compound  symmetry  system  theory  remark  result  lab value
ordered Ga₀.₂Al₀.₈As  I4̄m2  -  PBEsol  -  hole mass (harmonic mean over directions) 0.203 m_e; shear modulus (Hill average) 40.26 GPa; Young's modulus (Hill average) 101.7 GPa; Poisson's ratio (Hill average) 0.263; Vickers hardness (empirical estimate) 6.079 GPa  -
Ir₅Fe  Cmmm  -1.2% [100] uniaxial strain  LDA  -  net magnetic moment 0.00 μB/atom  -
CuAgCaSi₂  F222  -  HISS+SOC  -  calculated band gap 0.00 eV  -
Rh₂Zn  Fd3̄m  with the lattice vectors of MgRh₂  vdW-DF-cx  doubtful  net magnetic moment 0.00 μB/atom  -
Lu₄N₂O₃  C2/m  -  r2SCAN  -  density 9.879 g/cm³; mean distance to the nearest neighbour 2.186 Å; lattice constant a 10.91 Å; lattice constant b 3.318 Å; lattice constant c 8.504 Å; β of the conventional cell 122.1 °  -
ZrSc₄C₄  I4/m  -  r2SCAN  -  formation energy -0.61 eV/atom  -
InZn₃Ag₄La₂  Amm2  -  PBEsol  -  formation energy -0.25 eV/atom  -
Rb2TiBr6  I4/m  -  evGW0@r2SCAN  -  calculated smallest direct gap 4.226 eV  -
ZnTi₄  I4/mmm  biaxial ε∥ = -1.2%, (100) plane  r2SCAN  -  lattice constant c 19.67 Å; density 5.221 g/cm³; mean distance to the nearest neighbour 2.799 Å; shortest distance from Zn to its first shell of neighbours 2.765 Å; longest distance from Zn to its first shell of neighbours 2.914 Å; strain normal to the (100) plane 1.070 %  -
In₄CuAu  I422  -  PET-OMat-S (machine-learned potential)  without LO-TO splitting  highest zone-center phonon frequency 155 cm-1  -
GeZr2C3  P3m1  -  PBEsol  doubtful  mean electron effective mass 0.53 m_e  -
SnZr₂S₅Se  P3m1  P = 3 GPa  r2SCAN+rVV10  -  volume 21.7 Å³/atom  -
CaNi4O8  R-3m  -1.5% uniaxial strain along [0001]  PBEsol  -  net magnetic moment 0.14 μB/atom  -
MgCa₂Se₃  Immm  -  PBEsol  without LO-TO splitting  highest zone-center phonon frequency 227 cm-1  -
PbAlMn₂  I4mm  -  PET-OMat-S (machine-learned potential)  -  volume 17.3 Å³/atom  -
Ga2S2Se  Imm2  -  PBEsol+D3(BJ)  -  calculated smallest direct gap 0.665 eV  -
C₃BrN  P2₁/m  -  HSE06+D3  -  volume 20.4 Å³/atom  -
SrPb₃O₄  Pm3̄m  -  HSE06  -  formation energy -1.29 eV/atom  -
TiCu₄Te₄  I4̄2m  P = 4 GPa  r2SCAN  without LO-TO splitting  highest zone-center phonon frequency 297 cm-1  -
SiSO  I2₁2₁2₁  -  r2SCAN+D3(BJ)-ATM  -  static dielectric constant 5.8  -
GaInY  P3m1  -  HSE06  doubtful: it relaxed to a cell whose proportions differ from the given one's by over 8%  calculated band gap 0.00 eV  -
InSc₂Ag  P4/mmm  -  BEEF-vdW  -  calculated band gap 0.00 eV  -
ordered Ba₀.₂₅Sr₀.₅Ca₀.₂₅O  Cmmm  biaxial ε∥ = -1.6%, (001) plane  rigid-ion Morse (force field)  -  energy relative to the unstrained cell 4.048 meV/atom; mean in-plane stress, positive in tension -2.444 GPa  -
AgAlCOCl4  P-1  -  HSE06+D3(BJ)  -  shear modulus (Hill average) 4.72 GPa; Young's modulus (Hill average) 12.21 GPa; highest zone-centre vibration of the computed cell 2271 cm⁻¹; Poisson's ratio (Hill average) 0.294  -
CrB-type NbB  Cmcm  +4.5% biaxial strain in the (010) plane  optB86b-vdW  -  volume 12.3 Å³/atom  unstrained NbB (Cmcm): volume 11.39 Å³/atom (diffraction)
ordered AlP₀.₄As₀.₄Sb₀.₂  I4̄m2  -  GFN1-xTB (tight binding)  -  bulk modulus 69 GPa  -
SrCa4O5  C2/m  -0.8% biaxial strain in the (001) plane  PBEsol  without LO-TO splitting  highest zone-center phonon frequency 468 cm-1  -
Mg₂GeZn₂O₅  R3m  -  HSE06  -  calculated smallest direct gap 1.734 eV; hole mass (harmonic mean over directions) 2.542 m_e  -
As₂SeSCl₂  Pm  -  r2SCAN+D3(BJ)  -  density 3.824 g/cm³; mean distance to the nearest neighbour 2.483 Å; mean distance from S to its 3 nearest neighbours 2.441 Å; mean distance from Se to its 3 nearest neighbours 2.550 Å  -
CdLiKS₂  I4̄m2  -  LDA  -  hole mass (harmonic mean over directions) 0.544 m_e  -
Cu2IrZn  P4/mmm  -  WC  -  density of states within about 0.2 eV of the Fermi level 0.485 states/eV per atom; mean Fermi velocity 5.112 10⁵ m/s  -
Mo3Rh2Co  P-6m2  at 4 GPa  PBEsol+DMFT  -  largest lasting moment of a d shell in the paramagnet 0.375 μB; largest instantaneous moment of a d shell 1.778 μB; mass enhancement of the quasiparticles 1.337  -